DFT results

Crystal & Symmetry & Theory & Volume [Å^3/atom] & experiment \\
\hline
lanthanum tantalate & Pbca & MACE-MPA-0 (machine-learned potential) & 14.2 & volume 13.66 Å³/atom (diffraction) \\
CdSn2Se2Te & Fmmm & PET-OMat-S (machine-learned potential) & 28.3 & - \\